compound; symmetry; system; method; remark; volume per atom [Å³ per atom]; observed
rhombohedral CoNi3; R-3m, No. 166; -1% uniaxial strain parallel to [0001]; PBEsol; -; 10.3; -
orthorhombic FeRhSi; Pnma, No. 62; -; PBE; -; 12.6; -
trigonal LiAlS2; P3m1, No. 156; (0001)-plane biaxial strain: +1.5%; PBEsol; -; 19.8; -
ScAgF4; R-3m; -; SevenNet-0 (machine-learned potential); -; 13.7; -
trigonal ordered Sn0.2Si0.8C; P3m1, No. 156; -; MACE-MPA-0+D3(BJ) (machine-learned potential); -; 11.4; -
tetragonal ordered W0.75Mo0.25O3; I4mm, No. 107; (100)-plane biaxial strain: -1.5%; PET-OMat-S (machine-learned potential); -; 13.9; -
fluorite-type PtIn2; -; (001)-plane biaxial strain: -2%; PBE; -; 22.2; unstrained PtIn2 (Fm-3m): volume = 21.48 Å³/atom (diffraction)
ZrTiO4; Pmmn; -; LDA; -; 10.1; -
monoclinic NaIn; C2/m, No. 12; -; MACE-MPA-0 (machine-learned potential); -; 27.6; NaIn (Fd-3m): volume = 24.63 Å³/atom (diffraction)
trigonal Hg4S2SeTe; P3m1, No. 156; -; Stillinger-Weber (force field); -; 27.7; -
monoclinic ScInAl4N6; Cm, No. 8; (001)-plane biaxial strain: +1.5%; CHGNet 0.3.0+D3(BJ) (machine-learned potential); -; 11.8; -
hexagonal Co6PtNi; P-6m2, No. 187; +1.6% uniaxial strain parallel to [0001]; SevenNet-l3i5 (machine-learned potential); -; 11.6; -
monoclinic Te2SnO6; P2_1/c, No. 14; -; PBEsol; -; 17.4; -
rhombohedral TlSbPF; R3m, No. 160; -; LDA; doubtful: it relaxed to a cell whose proportions differ from the given one's by over 8%; 21.5; -
InGa2SbBi2; P3m1; -; r2SCAN+D3(BJ); -; 32.7; -
HfZr2SiO8; Pmm2; -; PBE; -; 11.0; -
Ruddlesden-Popper Sr2TiO4; -; -; SevenNet-l3i5 (machine-learned potential); -; 14.0; volume = 13.58 Å³/atom (diffraction)
GaIn5N6; P3m1; +2.4% uniaxial strain along [0001]; GFN1-xTB (tight binding); -; 16.7; -
rhombohedral MgSnN2; R3m, No. 160; -; PET-OMAD-S (machine-learned potential); -; 14.1; -
monoclinic CoPtNi2Si4; Pm, No. 6; -; SevenNet-0 (machine-learned potential); -; 12.8; -
Ag2In2Bi; P3m1; -; PET-OMat-S (machine-learned potential); -; 25.6; -
tetragonal Ba2HgFeS4; P4/mmm, No. 123; -; SevenNet-l3i5 (machine-learned potential); -; 29.6; -
trigonal ordered In0.5Al0.5N; P3m1, No. 156; +0.75% uniaxial strain parallel to [1-100]; PBE+D3(BJ); -; 13.1; -
orthorhombic Fe9PtSn2; Cmmm, No. 65; +1.2% uniaxial strain parallel to [100]; PBEsol; -; 13.0; -